Computed values

Calculations on a nanosheet of arsenic(III) selenide (both in-plane lattice constants changed by +2.4%) with HSE06@PBE yield a computed energy band gap of 2.3 eV.
When SiO2 (P3221) is measured, the band gap is 9.0 eV (quartz, approximate). With WC, we obtain for quartz (silicon dioxide) (space group P3221) a computed energy band gap of 5.8 eV.
Calculations on ordered Ge1.5Si1.5N4 (space group Cc) (under an applied pressure of 10 GPa) with HSE06@PBE yield a computed energy band gap of 5.5 eV.
Calculations on AlO3Sc (space group Pnma) with HSE03 yield a computed energy band gap of 4.6 eV.
Calculations on titanium orthosilicate (space group P2) (uniaxial [010] strain of -2.4%) with AM05 yield a computed energy band gap of 3.6 eV.
With PBE+D3(BJ), we obtain for MoSe8TaW2 (space group P3m1) a computed energy band gap of 0.0 eV.
With r²SCAN0, we obtain for CuAu-ordered Al0.5Ga0.5As a computed energy band gap of 2.7 eV.
With r²SCAN+rVV10, we obtain for Nb2W2Mo3 (space group R3m) a computed energy band gap of 0.0 eV.
Measurements on ClFPb (P4/nmm) at ambient pressure find an optical gap of 4.59 eV (single crystal, transmission edge). With PBE0, we obtain for matlockite (ClFPb) (under an applied pressure of 6 GPa) a computed energy band gap of 5.2 eV.
When ZnTiO3 (R-3) is measured, the band gap is 3.1 eV. With PW91, we obtain for LN-type zinc metatitanate a computed energy band gap of 2.9 eV.
With revPBE, we obtain for GeSi5N8 (space group I-4) a computed energy band gap of 3.7 eV.
With PBEsol, we obtain for Bi2RuFeO6 (space group R3) (+2% biaxial strain in the (0001) plane, other dimensions held) a computed energy band gap of 0.0 eV.
Experiment gives MgZnO2 (alloy, P63mc) a band gap of 4.5 eV (film). With PBE0, we obtain for MgZnO2 (space group R3m) a computed energy band gap of 3.9 eV.
Calculations on a nanosheet of ordered MoS0.5Se1.5 with HSE06@PBE yield a computed energy band gap of 2.1 eV.
Calculations on ordered Sc0.5Al0.5N (space group P3m1) (under an applied pressure of 5 GPa) with PBE yield a computed energy band gap of 3.4 eV.
With PBE, we obtain for PbSe5Sn4 (space group I4/mmm) (uniaxial [100] strain of -2.4%) a computed energy band gap of 0.0 eV.
Calculations on BInP2 (space group P-4m2) with SCAN yield a computed energy band gap of 0.3 eV.
Calculations on ordered GaTe0.25Se0.75 (space group P3m1) ([1-100] axis strained by +1.5%, remaining dimensions unchanged) with HSE06@PBE yield a computed energy band gap of 0.9 eV.
With HSE06, we obtain for ordered PbHf0.5Zr0.5O3 (space group P4/mmm) a computed energy band gap of 3.5 eV.
With PBEsol, we obtain for ordered LiGa0.5Al0.5O2 (space group C2/m) (ε_biax = +3% in the (001) plane, all other strains zero) a computed energy band gap of 4.1 eV.
When unstrained AlAs (F-43m) is measured, the band gap is 2.16 eV (298 K). With HSE06@PBE, we obtain for zincblende aluminum arsenide ([001] axis strained by +4.5%, remaining dimensions unchanged) (remark: doubtful: the step to a band edge, which was taken from another method's bands, may not hold here) a computed energy band gap of 2.1 eV.
Calculations on O3PbRb2 (space group Cmc21) (-2% isotropic strain within the (001) plane) with HSE06@PBE yield a computed energy band gap of 2.7 eV.
Experiment gives CdSb (Pbca) a band gap of 0.45 eV (300 K, quoted from Ermanis and Miller). With r²SCAN, we obtain for cadmium antimonide (space group Pbca) a computed energy band gap of 0.3 eV.
Measurements on CsCl (Pm-3m) at ambient pressure find a band gap of 8.2 eV. With LAK, we obtain for rocksalt cesium chloride (under an applied pressure of 3 GPa) a computed energy band gap of 5.4 eV.
Calculations on ordered Sr0.5Ca0.5HfO3 (space group P4/mmm) with r²SCAN yield a computed energy band gap of 4.3 eV.
Calculations on ordered In0.25Al0.75P0.5As0.5 (space group Pmm2) with MS2 yield a computed energy band gap of 1.4 eV.
With rev-vdW-DF2, we obtain for ordered Sn0.5Ge0.5FI (space group R-3m) a computed energy band gap of 1.1 eV.
As measured, Al2Cu (Al2Cu type, I4/mcm) at ambient pressure has a band gap of 0 eV (a metal, no gap). With PBEsol, we obtain for fluorite-type Al2Cu (under an applied pressure of 20 GPa) a computed energy band gap of 0.0 eV.
Calculations on N3NbTa2 (space group R32) (+1.6% isotropic strain within the (10-10) plane) with PBE0+D3(BJ)-ATM yield a computed energy band gap of 0.0 eV.
With WC, we obtain for In4NP2Sb (space group R3m) (ε_biax = +1% in the (0001) plane, all other strains zero) a computed energy band gap of 0.0 eV.
Calculations on alpha-germanium(IV) nitride (-1.6% isotropic strain within the (0001) plane) with revPBE yield a computed energy band gap of 2.6 eV.
Calculations on ReS4W (space group P-6m2) (under an applied pressure of 1 GPa) with r²SCAN+rVV10 yield a computed energy band gap of 0.0 eV.